Simulation summary

As measured, Cs2TiCl6 (Fm-3m) has a volume of 29.64 Å³/atom (diffraction).
Task: estimate the mBEEF result for Cs₂TiCl₆ (Fm-3m).
Answer: volume per atom 32.1 A^3/atom

Task: estimate the r2SCAN result for CuAu₂Zn₃ (P4/mmm).
Answer: volume per atom 14.6 A^3/atom

Q: What does HSE06 give for ordered Mg₂Ta₀.₅Nb₀.₅N₃ (Cm) ((100) plane strained biaxially by +1.6%)?
A: The calculated minimum vertical band gap is 4.011 eV.

Q: What does WC give for TaIrCo4 (F-43m)?
A: The magnetic moment is 0.89 μB per atom.

Q: What does SOGGA give for BSi2As (I-42d) (+1.5% biaxial strain in the (001) plane)?
A: The volume per atom is 16.3 A^3/atom.

In the lab, GeTe (R3m) shows a highest zone-centre phonon of 122 cm⁻¹ (rhombohedral, A1 mode, Raman).
Q: What does r2SCAN give for rhombohedral GeTe (remark: without LO-TO splitting)?
A: The highest optical phonon frequency at Γ is 159 cm⁻¹.

Q: What does r2SCAN give for ordered Cs₁.₅K₀.₅AuBi (Pm)?
A: The ΔEf is -0.54 eV atom⁻¹.

Q: What does HSE06 give for FeNi₂ZnN (P4/mmm) (remark: doubtful: the cells may be in different spin or electronic states, so their differences needn't come from the stated change; without LO-TO splitting)?
A: The highest optical phonon frequency at Γ is 654 cm⁻¹.

Q: What does PBEsol+D3 give for Mg₂HgSTe₂ (Imm2)?
A: The calculated minimum vertical band gap is 1.259 eV.

Task: estimate the optB86b-vdW result for TaRu₇ (P-6m2).
Answer: volume per atom 14.0 A^3/atom

Q: What does r²SCAN-L give for Y₂TeH₄ (R-3m)?
A: The calculated minimum vertical band gap is 1.703 eV.

Task: estimate the PBEsol result for Sc₃HfCu₂ (P4/mmm).
Answer: product of resistivity and electron mean free path in the ab plane 10.69 10⁻¹⁶ Ω m², ρλ product along [001] 20.11 10⁻¹⁶ Ω m², Poisson's ratio (Voigt–Reuss–Hill average) 0.284, polycrystalline longitudinal sound velocity 4.783 km/s, shear sound speed (polycrystalline) 2.626 km/s and Debye characteristic temperature from elastic data 330.2 K